thortveitite-type Ca2As2O7 (C2/m)
functional: r2SCAN
density: 3.59 g/cm³
energy above competing phases: 9 meV/atom
cohesive energy: 4.98 eV/atom

Pd2PtTl3 (Cmmm)
functional: r2SCAN
lowest plasma frequency of any direction: 2.98 eV
highest plasma frequency of any direction: 7.75 eV
root-mean-square Fermi velocity: 7.20 10⁵ m/s
resistivity times mean free path: 14.9 10⁻¹⁶ Ω m²
resistivity times mean free path, along the best axis: 7.0 10⁻¹⁶ Ω m²
resistivity times mean free path, along the worst axis: 42.3 10⁻¹⁶ Ω m²

Na2Sr2Ti4VSi2O16(PO4) (#5)
functional: r2SCAN
least principal strain coefficient in a field along the polar axis: -1.7 pC/N
largest coupling of a shear thickness vibration: 8.7 %

Nb5Ga3 (I4/mcm)
functional: r2SCAN, from the Fermi surface
mean plasma frequency: 2.67 eV

BaGa2Se4 (#97)
functional: r2SCAN+rVV10
magnetic moment: 0.00 μB/atom

wurtz-stannite Li2CdGeO4
functional: r2SCAN
Fröhlich coupling α of the electrons: 1.47
binding of the electrons' large polaron: 100.7 meV
Fröhlich coupling α of the holes: 4.12
binding of the holes' large polaron: 294.0 meV
electronic permittivity behind the polarons: 3.29
static permittivity behind the polarons: 7.2

BaTeO3 (R3m)
functional: r2SCAN
remark: without LO-TO splitting
highest zone-center phonon: 609 cm-1
expt.: BaTeO3 (P21/m): highest zone-centre phonon = 750 cm⁻¹ (infrared absorption)

NiGa5 (#140)
functional: r2SCAN, Reuss's bound at 300 K
Reuss bulk modulus at 300 K by r2SCAN: 81.5 GPa